## Mg3ZnGa2P2N8 (space group P1)
HSE results
bulk modulus K: 179 GPa

## tetragonal LiAlSe₂(110) surface (space group I4̄2d, tetragonal), 8.3 Å film
HSE results
calculated band gap: 3.81 eV
observed: bulk LiAlSe2 (Pna21): band gap = 3.6 eV (powder, optical band gap)

## CuNi<sub>2</sub> (space group I4<sub>1</sub>/amd, no. 141)
vdW-DF2 results
net magnetization: 0.27 μB per atom

## YLaGeSe (11-20) (space group R3m, no. 160), film 8.4 angstroms in thickness
HSE results
remark: doubtful: the gap is so narrow that the bands may be crossed or inverted
calculated minimum direct band gap: 0.349 eV